According to PBEsol, alpha-cristobalite GeO2 (#92) (+1.6% biaxial strain parallel to (110)) has a strain energy per atom of 0.547 meV atom⁻¹ and a ⟨σ∥⟩ (tension positive) of 0.657 GPa.

At the WC level, tetragonal lead calcium zirconium oxide PbCaZr2O6 (#123) shows a computed min. direct gap of 3.318 eV.

According to WC, orthorhombic GeZrO4 (#65) (under uniaxial strain of -1% in the [010] direction) has a strain energy per atom of 1.718 meV atom⁻¹ and an axial stress under uniaxial loading (tensile positive) of -4.947 GPa.

At the PW91 level, rhombohedral LiFe6Ge3Si (#160) (under uniaxial strain of -3.6% in the [0001] direction) (remark: doubtful: it includes the strain energy of another functional's geometry) shows a strain energy per atom of 8.410 meV atom⁻¹.

Experimentally, Rh (Fm-3m) has a volume of 13.75 Å³/atom (diffraction). According to r²SCAN, Rh has a mean atomic volume of 13.8 Å³/atom.

At the PBEsol level, orthorhombic Si2GeO6 (#21) shows a mean atomic volume of 14.7 Å³/atom.

According to PBEsol, trigonal ordered Cd0.5Zn0.5Se (#156) has a Voigt–Reuss–Hill shear modulus of 19.64 GPa, a Young's modulus E in the Hill approximation of 52.80 GPa, an elastic stiffness constant C11 of 79.30 GPa, an elastic stiffness constant C12 of 42.51 GPa and an elastic stiffness constant C13 of 39.50 GPa.

According to vdW-DF-C09, orthorhombic CuCdPI (#25) (at 1 gigapascals) has a D(E) averaged from about 0.2 eV below to about 0.2 eV above EF of 0.419 states/eV per atom and a mean Fermi velocity ⟨vF⟩ of 4.445 10⁵ m/s.